First-principles data

* tetragonal europium titanate: r2SCAN meta-GGA net spin moment 0.00 μB per atom [measured: saturation moment per atom = 1.346 μB (perovskite, slightly tetragonal at low temperature, powder, SQUID magnetometry)]
* kappa-phase Hf9Re4Co: r2SCAN meta-GGA atomic volume 19.0 Å³ per atom
* GeSi2O6 [P42/mnm]: r2SCAN+rVV10, averaged at 300 K ⟨mh*⟩ 1.32 mₑ
* orthorhombic Tl2UO4 (thallium uranate) [Cmce, no. 64]: r2SCAN+rVV10 atomic volume 18.6 Å³ per atom
* rhombohedral Al1 Cr1 O3 [R3c, no. 161]: HSE06 hybrid DFT net spin moment 0.60 μB per atom
* monoclinic Ba2 Mg4 Mn2 Pd4 Rh3(001) surface [Cm, no. 8]: r2SCAN+rVV10 γ_surf 0.29 J m-2
* cubic Pd3 Y4(310) surface [I-43d, no. 220]: r2SCAN meta-GGA γ_surf 1.10 J m-2
* NbZnAl2 [P4/mmm], (111) surface: r2SCAN meta-GGA WF 4.58 eV
* hexagonal Co3 Ru1 [P-6m2, no. 187]: r2SCAN meta-GGA E_form 0.15 eV/atom
* Nd2O2S [P-3m1]: r2SCAN meta-GGA ρ 6.27 g/cm³, E_hull (compound itself excluded from the hull) -128 meV atom⁻¹ [measured: density = 6.22 g/cm³]
* super-Cmcm indium antimonide(010) surface: RPBE WF 4.15 eV [measured: InSb (F-43m): work function = 4.77 eV (300 K, photoelectric emission)]
* NaBe2AlO4 [R-3m]: r2SCAN meta-GGA shear modulus G 133 GPa, Young's modulus (Y) 320 GPa
* trigonal Ge2 N4 Ti3 [P-3m1, no. 164]: r2SCAN meta-GGA ρ 4.78 g/cm³, E_hull (compound itself excluded from the hull) 299 meV atom⁻¹, crystal binding energy relative to isolated atoms 5.60 eV/atom, total DOS at the Fermi energy 0.29 per eV per atom
* monoclinic V2O5 (vanadium pentoxide) [C2/m, no. 12]: HSE06 hybrid DFT calculated band gap Eg 3.64 eV [measured: V2O5 (orthorhombic, Pmmn): optical gap = 2.2 eV (single crystal, optical absorption edge)]
* orthorhombic BaSi (barium monosilicide) [Cmcm, no. 63], (010)-oriented surface: r2SCAN meta-GGA WF 1.52 eV
* tetragonal As2 Ba1 Os2 [I4/mmm, no. 139]: r2SCAN meta-GGA E_form -0.47 eV/atom
* trigonal Ba1 Mg1 O2 [P3_121, no. 152], element: O, temperature: 1200, vacancies: 2: PET-MAD corrected by r2SCAN+U, by classical dynamics O diffusion activation energy Ea (2% of O sites vacant, MD with a DFT-corrected MLIP) 1.26 eV
* rhombohedral Cd3 Mg1 O4 [R-3m, no. 166]: r2SCAN meta-GGA atomic volume 12.1 Å³ per atom
* tetragonal Co3 Ga2 Sn1 [P4/nmm, no. 129]: r2SCAN meta-GGA atomic volume 14.6 Å³ per atom
* tetragonal Se5 Y4(001) surface [I4/m, no. 87]: r2SCAN meta-GGA r2SCAN E_ads(H2, molecular) -0.17 eV
* rhombohedral C6 Na1 Sn2 Ta7 [R3m, no. 160], hydrogen in an interstitial position (H_i): r2SCAN meta-GGA E_bind (single H interstitial) -0.86 eV, partial atomic volume of a single added H atom 3.9 Å3, net cell magnetic moment change ΔM for one added H atom 0.00 Bohr magnetons
* AuCu3-type lanthanum tristannide(221) surface: r2SCAN meta-GGA γ_surf 0.59 J m-2
* trigonal Cu19 Li9 Sr2 [P-3m1, no. 164]: r2SCAN+rVV10 net spin moment 0.00 μB per atom
* monoclinic ReCl3 (rhenium trichloride) [P2_1/m, no. 11]: r2SCAN+rVV10 net spin moment 0.00 μB per atom